## Mn3Sn2 (Pnma), [100]–[010] shear strain: +3.6%
HSE06 results
calculated bandgap: 0.0 eV

## Mg2Ge5ZnO8 (P4mm), 1.5 GPa
rev-vdW-DF2 results
calculated bandgap: 0.2 eV

## Fe3Au2 (P4/mmm)
PBEsol results
calculated bandgap: 0.0 eV

## Zn2InSb2 (P-3m1)
sX-LDA results
calculated bandgap: 0.0 eV

## CoNi12Ag3 (P4/mmm)
HSE06 results
remark: doubtful: the cell isn't fully relaxed
calculated bandgap: 0.0 eV

## La3B2C2N2 (C2/m), -0.5% biaxial strain in the (100) plane
r2SCAN results
calculated bandgap: 0.0 eV

## GeSeS (P4/mbm)
HSE06 results
calculated bandgap: 0.0 eV

## Na2SeS (P6_3mc)
GW (G0W0@r2SCAN) results
calculated bandgap: 2.8 eV

## Cs6TeSO8F2 (F-43m)
DD-r2SCANH results
calculated bandgap: 6.8 eV

## W2N3 (P63/mmc), +3.6% uniaxial strain along [0001], other dimensions held
HISS+SOC results
calculated bandgap: 0.0 eV

## NiPd4Se (C2/m), lattice fixed to that of Pd4PtSe
WC results
calculated bandgap: 0.0 eV

## SnH3Br (Cmc2_1)
HSEsol results
calculated bandgap: 4.8 eV

## C50H60N4S2 (P-1)
r2SCAN+D4 results
remark: doubtful: the cell isn't fully relaxed
calculated bandgap: 0.7 eV

## Cd4MgS5 (I-4m2)
r2SCAN results
calculated bandgap: 1.9 eV

## CaRhF6 (R-3m)
AM05 results
calculated bandgap: 0.0 eV

## Mo6Pt7 (R-3m)
HSE06 results
calculated bandgap: 0.0 eV

## In2TeS (P4/mmm)
PBEsol results
calculated bandgap: 0.0 eV

## Ca4NiAu3 (Pmm2), lattice fixed to that of Ca4NiCu3
PBEsol results
calculated bandgap: 0.0 eV

## Lu3AlO6 (R3), 9 GPa
B3LYP results
calculated bandgap: 6.6 eV

## Y2Pt2In (P4/mbm), (001) plane strained biaxially by -1.5%
PBEsol+D3(BJ)+SOC results
calculated bandgap: 0.0 eV

## CdH2 (Pbcn)
DD-r2SCANH results
calculated bandgap: 2.0 eV

## TiVO4 (C2/m)
HSE06 results
calculated bandgap: 2.7 eV

## Ag5Cu3 (P2/m), (001) plane strained biaxially by +1.6%
HISS results
calculated bandgap: 0.0 eV

## HfMo2VO8 (C222)
PBEsol results
remark: not the ground state; doubtful: the cell isn't fully relaxed
calculated bandgap: 0.0 eV

## ZrTeF2 (Pmmn)
HSE06 results
calculated bandgap: 1.0 eV

## URh2Pb2 (I4/mmm)
PBEsol+SOC results
calculated bandgap: 0.0 eV

## Hf3Ge2 (P4/mbm), 5 GPa
HSE03 results
calculated bandgap: 0.0 eV
measured: Hf3Ge2 (P4/mbm) at ambient pressure: band gap 0 eV (metallic, no gap)

## LaRhH6 (R-3m)
DD-r2SCANH results
calculated bandgap: 2.9 eV

## WNi7 (P-6m2), -1.5% strain applied along the [1-100] axis
SOGGA11 results
calculated bandgap: 0.0 eV

## FePt6Ni (P4/mmm), +1.5% biaxial strain in the (001) plane
r2SCAN results
calculated bandgap: 0.0 eV

## ScPO4 (Cmcm)
DD-RSH-CAM results
calculated bandgap: 7.8 eV
measured: ScPO4 (I41/amd): optical gap 7.5 eV (powder, exciton peak in VUV luminescence excitation spectrum)

## Ca4H6BrCl (C2/m), -1.5% strain applied along the [010] axis
optB88-vdW results
calculated bandgap: 1.8 eV